{"compound": "MgNa2SnS4", "space_group": "I-4", "method": "DD-r2SCANH", "calculated E_g [eV]": 4.6}
{"compound": "hexagonal diamond Si", "system": "-1% uniaxial strain parallel to [0001]", "method": "HSE12", "calculated E_g [eV]": 1.2, "measured": "unstrained Si (4-layer polytype, P63/mmc): band gap 1.2 eV (optical transmission)"}
{"compound": "K2NiF4-type Ca2SiO4", "space_group": "I4/mmm", "system": "+3% shear strain between [001] and [100]", "method": "HSE", "calculated E_g [eV]": 6.1}
{"compound": "LiIO3", "space_group": "P63", "system": "+0.8% biaxial strain in the (0001) plane", "method": "M06-2X", "calculated E_g [eV]": 8.5, "measured": "unstrained LiIO3 (P63): band gap 4.37 eV (298 K)"}
{"compound": "A15 V3Ge", "space_group": "Pm-3n", "system": "-1% uniaxial strain along [001]", "method": "WC", "calculated E_g [eV]": 0.0, "measured": "unstrained V3Ge (Pm-3n): band gap 0 eV (a metal, no gap)"}
{"compound": "NiPtAg2O4", "space_group": "P2/m", "method": "HSE", "calculated E_g [eV]": 1.9}
{"compound": "ScAu2Zn", "space_group": "Fm-3m", "method": "HISS", "calculated E_g [eV]": 0.0}
{"compound": "Nb2V2Au3", "space_group": "P3m1", "method": "mTASK", "remark": "not the ground state; doubtful", "calculated E_g [eV]": 0.0}
{"compound": "Zn3WN4", "space_group": "I-42m", "method": "HSE", "calculated E_g [eV]": 3.3, "measured": "Zn3WN4 (Pmn21): band gap 4.0 eV (powder, diffuse reflectance)"}
{"compound": "chalcopyrite CuInS2", "space_group": "I-42d", "method": "LDA", "remark": "doubtful: the gap is so narrow that the bands may be crossed or inverted", "calculated E_g [eV]": 0.1, "measured": "band gap 1.56 eV"}
{"compound": "Ga5N3As2", "space_group": "R3m", "system": "at 7.5 GPa", "method": "GGA-PBEsol", "calculated E_g [eV]": 0.0}
{"compound": "SrAu2MgGe", "space_group": "Imm2", "method": "HSE", "calculated E_g [eV]": 0.0}
{"compound": "Cr3WSb8", "space_group": "P422", "method": "r²SCAN", "calculated E_g [eV]": 0.0}
{"compound": "CsLiI2", "space_group": "P4/nmm", "system": "uniaxial ε_[001] = +3%, ε_⊥ = 0", "method": "PBEsol+D3+SOC", "calculated E_g [eV]": 3.2}
{"compound": "Pb5Mg2S5Se2", "space_group": "R3m", "method": "SCAN+rVV10", "calculated E_g [eV]": 0.5}
{"compound": "BaSrPtO3", "space_group": "C2/m", "method": "HSE", "calculated E_g [eV]": 2.1}
{"compound": "W5MoAl2", "space_group": "P-4m2", "method": "HSE", "calculated E_g [eV]": 0.0}
{"compound": "NaBa2SbO", "space_group": "P4/mmm", "method": "PBEsol+D3", "calculated E_g [eV]": 0.0}
{"compound": "SrZrAu2", "space_group": "P4/mmm", "method": "r²SCAN", "calculated E_g [eV]": 0.0}
{"compound": "H2InCl5", "space_group": "P1", "system": "cell parameters taken from H2GaCl5", "method": "DD-r2SCANH", "calculated E_g [eV]": 6.8}
{"compound": "Pd3AgCu2", "space_group": "P-3m1", "method": "GGA-PBEsol", "calculated E_g [eV]": 0.0}
{"compound": "GaAlSe3", "space_group": "Cmc21", "method": "HSE06+D3(BJ)", "calculated E_g [eV]": 2.5}
{"compound": "Zn2Si2Sb3As", "space_group": "C2", "method": "B1WC", "remark": "doubtful: the k-points may have missed a band edge, or a crossing of bands", "calculated E_g [eV]": 1.2}
{"compound": "TaWSe3S", "space_group": "Pm", "method": "HSE06+D3(BJ)", "calculated E_g [eV]": 0.0}